Simulation summary

As measured, LaPO4 (P21/c) has an optical gap of 8.0 eV (host exciton creation energy near 10 K). r2SCAN+SOC predicts that hexagonal LaPO₄ (P6₂22, no. 180) has an electronic band gap at the r2SCAN+SOC level of 5.52 eV.
r2SCAN+SOC predicts that monoclinic BiSbTe₃ (P2/m, no. 10) has a SOC-induced valence-band spin splitting of 0.00 meV, a valence-band linear Rashba/Dresselhaus spin-splitting coefficient of 0.00 eV Å, an energy separation of the spin-split conduction bands of 0.00 meV and a spin-splitting coefficient α_CB of 0.00 eV Å.
r2SCAN+rVV10 gives orthorhombic Ra₃CeSe₇ (Imm2, no. 44) a ΔH_f of -1.79 eV/atom.
r²SCAN gives hexagonal ScPd₂Ga₃ (P6/mmm, no. 191) a bulk modulus K of 129 GPa.
r²SCAN gives CaMgGa (Pnma) an ε_2 at 0.5 eV excluding the intraband (Drude) term of 55, an ε_2 at 0.75 eV excluding the intraband (Drude) term of 34, an ε_2 at 1 eV excluding the intraband (Drude) term of 25, an ε_2 at 1.25 eV excluding the intraband (Drude) term of 23, an ε_2 at 1.5 eV excluding the intraband (Drude) term of 23 and an ε_2 at 2 eV excluding the intraband (Drude) term of 22.
r²SCAN predicts that cubic Ca₁₂Ag₆In (Im3̄, no. 204) has an ε_2 at 0.5 eV excluding the intraband (Drude) term of 109, an ε_2 at 0.75 eV excluding the intraband (Drude) term of 58, an ε_2 at 1 eV excluding the intraband (Drude) term of 25, an ε_2 at 1.25 eV excluding the intraband (Drude) term of 15, an ε_2 at 1.5 eV excluding the intraband (Drude) term of 16 and an ε_2 at 2 eV excluding the intraband (Drude) term of 10.
r²SCAN gives rhombohedral Y₂Ir₅B₂ (R3̄m, no. 166) an avg. Bader charge (Y) of 1.77 e, an avg. Bader charge (Ir) of -0.75 e and an avg. Bader charge (B) of 0.11 e.
r²SCAN gives orthorhombic Y₆CoIr (Pmc2₁, no. 26) a crystal density of 6.07 g cm⁻³.
r²SCAN gives tetragonal Ca₂PtCu₄Ge₃ (P4̄m2, no. 115) a ρλ along the worst axis of 58.7 ×10⁻¹⁶ Ω m².
r2SCAN+rVV10 shifted to the HSE06 gap predicts that CsK2TlCl4 (P2/m) has a refractive index extrapolated to infinite wavelength of 1.69, a high-frequency dielectric constant of 2.86, an index of refraction at 589 nm of 1.72, a birefringence in the long-wavelength limit of 0.013, a birefringence at 589 nm of 0.015 and an Abbe number (ν_d) of 32.
r2SCAN+U predicts that monoclinic SrMnTi(PO₄)₃ (Cc, no. 9) has an avg. Bader charge (Sr) of 1.73 e, an avg. Bader charge (Mn) of 1.99 e, an avg. Bader charge (Ti) of 2.51 e, an avg. Bader charge (P) of 3.90 e and an avg. Bader charge (O) of -1.49 e.
r²SCAN gives triclinic Ba₁₃Mg₂ (P1̄, no. 2) an electron population outside the atomic regions per formula unit of 0.15.
r²SCAN predicts that ScHf2Co3 (P-3m1) has a 3d-projected electron count per Sc site in the occupied bands of 1.9, an occupied Sc 3d band centre relative to E_F of -2.11 eV, a 5d-projected electron count per Hf site in the occupied bands of 3.2, an occupied Hf 5d band centre relative to E_F of -2.45 eV, a 3d-projected electron count per Co site in the occupied bands of 7.8 and an occupied Co 3d band centre relative to E_F of -2.21 eV.
r²SCAN predicts that monoclinic Zr₃Bi (P2₁/m, no. 11) has an electric field gradient V_zz at Bi of -17.1 ×10²¹ V/m², an EFG asymmetry parameter η at the Bi site of 0.91, a magnitude of C_Q(Bi) of 174 MHz and a highest nuclear quadrupole resonance frequency of bismuth of 27.0 MHz.
r²SCAN gives orthorhombic HfZr₂Ir₂CuAl₃ (Amm2, no. 38) a Drude plasma energy ħΩ_p of 3.50 eV, an rms Fermi velocity ⟨v_F²⟩^(1/2) of 5.51 ×10⁵ m/s, a ρ_0 × λ of 25.5 ×10⁻¹⁶ Ω m², a min. plasma freq. of 1.23 eV, a highest plasma frequency ω_p in any direction of 5.79 eV and a best-axis ρλ of 9.95 ×10⁻¹⁶ Ω m².
r2SCAN+rVV10 gives Li2CaGeCl6 (C2/c) a mean atomic volume of 24.3 A^3/atom.
r2SCAN+rVV10 gives monoclinic Tl₂(SeH)Cl (P2₁/m, no. 11) an electron effective mass of 0.31 m0.
r²SCAN predicts that tetragonal La₂Zn₃AlGe₄ (P4̄m2, no. 115) has an optical dielectric constant (real part, 633 nm) of -0.71 and a dielectric loss factor ε″ at 633 nm wavelength of 28.
HSE06 predicts that monoclinic BaMnBr₆ (C2/c, no. 15) has a calculated E_gap of 0.79 eV.
r2SCAN+rVV10 shifted to the HSE06 gap predicts that triclinic (P₃N₅H₅Cl₄)(P₂O₂NCl₄) (P1̄, no. 2) has a refractive index extrapolated to infinite wavelength of 1.68, a high-frequency dielectric constant of 2.83, an index of refraction at 589 nm of 1.70, a birefringence in the long-wavelength limit of 0.035, a birefringence at 589 nm of 0.037 and an Abbe number (ν_d) of 49.
r2SCAN+SOC gives orthorhombic BaO₂ (Pnma, no. 62) an electronic band gap at the r2SCAN+SOC level of 4.02 eV.
r²SCAN gives CrNi12Zn3 (P4/mmm) an avg. Bader charge (Cr) of 0.87 e, an avg. Bader charge (Ni) of -0.15 e and an avg. Bader charge (Zn) of 0.31 e.
r²SCAN predicts that SrBi2O3(TeO3) (R3) has a 6s-projected electron count per Bi site in the occupied bands of 1.7, an occupied Bi 6s band center relative to the valence band maximum of -8.40 eV, a 6p-projected electron count per Bi site in the occupied bands of 1.4, an occupied Bi 6p band center relative to the valence band maximum of -3.63 eV, a 5s-projected electron count per Te site in the occupied bands of 1.4 and an occupied Te 5s band center relative to the valence band maximum of -8.65 eV.
r2SCAN+rVV10 gives monoclinic Zn(BF₄)₂ (C2/c, no. 15) an energy separation between the two highest valence bands of 0.00 eV.